| Crystal | Space group | Case | Functional | Remark | Result | experiment |
|---|---|---|---|---|---|---|
| Pd₄FeNi₄ | #139 | - | HSE | - | electronic density of states near the Fermi level (within about 0.2 eV) 0.374 states/eV per atom; spin polarization near the Fermi level -44.16 %; largest atomic spin magnetic moment 3.644 μB | - |
| NaLi₂YP₂ | #164 | - | GGA-PBEsol | - | direction-averaged hole mass mh (harmonic mean) 0.297 m_0; Hill-averaged shear modulus GH 46.97 GPa; Hill Young's modulus EH 106.3 GPa; single-crystal elastic constant C11 139.0 GPa; single-crystal elastic constant C12 26.31 GPa | - |
| Cs2CoF5 | P4/mmm | - | MS1 | - | calculated electronic band gap 0.0 eV | - |
| BiSF | P3m1 | - | HSE06+D3(BJ) | - | calculated direct gap Eg,dir 2.217 eV | - |
| SrRh₂S₆ | #162 | - | HSE | - | volume 20 Å^3/atom | - |
| NbMo | #221 | - | AM05 | - | electronic density of states near the Fermi level (within about 0.2 eV) 0.579 states/eV per atom; ⟨vF⟩ 8.415 10⁵ m/s | - |
| Mg₄Pt₂PdIn | #166 | - | SOGGA11 | - | electronic density of states near the Fermi level (within about 0.2 eV) 0.283 states/eV per atom | - |
| Tl₂ZnSnSe₄ | #121 | - | GGA-PBEsol | - | single-crystal elastic constant C33 79.22 GPa; single-crystal elastic constant C44 13.93 GPa; Poisson's ratio (Voigt–Reuss–Hill average) 0.290; polycrystalline P-wave velocity 2.680 km/s; transverse wave speed cT in a polycrystalline solid 1.459 km/s; Debye temperature from elastic constants 163.3 K | - |
| fcc Ir | #225 | biaxially strained by +3% in the (110) plane | rMS-RPBEl | - | calculated electronic band gap 0.0 eV | unstrained Ir (Fm-3m): band gap 0 eV (a metal, no gap) |
| NbSn4S8Se2 | P3m1 | - | HSE | doubtful: it includes the strain energy of another functional's geometry | heat of formation -0.5 eV per atom | - |
| CuNiAl | P3m1 | - | PET-OMat-S (machine-learned potential) | - | lowest optical-branch frequency at the BZ center (negative for an imaginary mode) 71.62 cm^-1 | - |
| MnFe₃Al₄ | #123 | - | r2SCAN+rVV10 | - | compression modulus 147 GPa | - |
| Pb₃Cd₂Se₅ | #166 | - | SevenNet-0 (machine-learned potential) | - | compression modulus 50 GPa | - |
| AgHgAl₂O₄ | #187 | - | N12 | - | heat of formation -1.9 eV per atom | - |
| LaSH | #187 | - | evGW0@r2SCAN | - | calculated direct gap Eg,dir 4.301 eV | - |
| ZnSnO₃ | #155 | - | GGA-PBEsol | - | Debye temperature from elastic constants 428.6 K | - |
| VPSe | #71 | biaxially strained by +1.5% in the (001) plane | r²SCAN | - | unit cell dimension a 3.423 Å; lattice parameter b 4.792 Å; lattice parameter c 11.59 Å; density 5.623 g/cm³; average nearest-neighbor distance 2.489 Å; minimum first-shell distance around V 2.521 Å | - |
| GeI₃ | #148 | under 4 GPa | HSE06+D3 | - | calculated direct gap Eg,dir 2.612 eV | - |
| CoTi3Cu4 | P4mm | - | OFR2 | - | calculated electronic band gap 0.0 eV | - |
| ordered Hf₁.₅Ti₀.₅N | #38 | biaxially strained by -0.5% in the (001) plane | r²SCAN | - | electronic density of states near the Fermi level (within about 0.2 eV) 0.411 states/eV per atom; E(ε) − E(0) 1.145 meV/atom; average in-plane stress (tensile positive) -2.426 GPa | - |
| Y₄Ni₂ZnGa | #166 | - | HSE | - | volume 21 Å^3/atom | - |
| UAsTe | #129 | - | MACE-MPA-0 (machine-learned potential) | - | volume 25 Å^3/atom | volume 25.36 Å³/atom (diffraction) |
| FeCoNi₂B₄ | #6 | uniaxial strain ε = -1.5% along [100] | r²SCAN | - | maximum first-shell bond length around cobalt 2.133 Å; avg. transverse strain εT 0.497 % | - |
| Ba₂LuBiO₆ | #12 | - | GGA-PBEsol | - | volume 15 Å^3/atom | - |